- NbRu2Cu (space group P4/mmm), neutral point defect Cu_Nb, 32-atom supercell: HSEsol mean density of states in a window of roughly ±0.4 eV centred on E_F 0.667 states/eV per atom
- NaMn3O6 (010) surface (space group C2/m), t_film = 16.9 Å: r2SCAN+rVV10 (remark: doubtful: it includes the strain energy of another functional's geometry) E_surf 1.1 J m⁻²
- MnSe2O5 (001) surface (space group C2/c), t_film = 7.6 Å: HISS largest local spin magnetic moment μ_spin 4.470 μ_B
- kusachiite (Bi2CuO4): HISS (remark: not the ground state) calculated largest eigenvalue gap in the neighborhood of the Fermi level 3.269 eV, calculated energy of the lowest unoccupied state relative to the highest occupied state 3.269 eV, largest local spin magnetic moment μ_spin 0.741 μ_B [measured: band gap = 1.72 eV (JCPDS 84-1969 phase, powder, UV-vis diffuse reflectance), ordered moment = 0.85 μB (for Cu, by neutron diffraction)]
- FeNb2O6 (space group C2/m): DFT (r2SCAN) volume per atom 12 Å³ per atom [measured: FeNb2O6 (Pbcn): volume = 11.43 Å³/atom (diffraction)]
- MoRu3Al2 (101) surface (space group P4/mmm), t_film = 8.5 Å: MACE-MPA-0 (machine-learned potential) E_surf 2.8 J m⁻²
- Ga8BiSe7 (space group Aem2), two solute atoms far from each other: vdW-DF calculated energy of the lowest unoccupied state relative to the highest occupied state 0.000 eV
- Mg3S2Se (010) surface (space group Immm), t_film = 13.2 Å: hybrid DFT (HSE06) E_surf 0.4 J m⁻²